Computed values

Formula  Symmetry  Case  experiment  Functional  Result
CaSnTi$_2$O$_6$  Pmm2  -  -  MACE-MPA-0 (machine-learned potential)  G$_{Hill}$ 44.46 GPa; Young's modulus (Voigt–Reuss–Hill average) 111.1 GPa; Poisson's ratio (Hill) 0.250; longitudinal sound speed in the polycrystalline material 5.655 km s⁻¹; polycrystalline shear wave velocity 3.265 km s⁻¹; Debye temperature derived from elastic moduli 448.2 K
SnZrSe4  I-4  -  -  r2SCAN  electron band mass 0.65 m₀
NaCrSe$_2$  R$\bar{3}$m  +4.5% shear strain between [0001] and [1-100]  unstrained NaCrSe2 (R-3m): saturation moment per atom = 0.75 μB (single crystal, in a saturating field, 2 K, SQUID magnetometry)  SCAN  magnetic moment per atom 0.8 Bohr magnetons per atom
As2Sn2O7  Fd-3m  -  -  PBEsol  hole conductivity effective mass (directional harmonic mean) 2.941 m₀; G$_{Hill}$ 75.75 GPa; Young's modulus (Voigt–Reuss–Hill average) 197.9 GPa; c$_{11}$ 309.4 GPa; c$_{12}$ 100.4 GPa
Hg2Be2S3Se  P3m1  -  -  r2SCAN  volume 21 Å^3/atom
Li2TaNbSe6  R3  -  -  PBE  formation energy per atom -0.8 eV per atom
ordered MgS$_{0.25}$Te$_{0.75}$  P$\bar{4}$m2  -0.75% biaxial strain in the (001) plane  -  HSE06@PBE  theoretical minimum direct energy gap 2.821 eV
BiI$_3$ (bismuth(III) iodide)  -  2D sheet  -  LAK  ionization potential (IP) 6.8 eV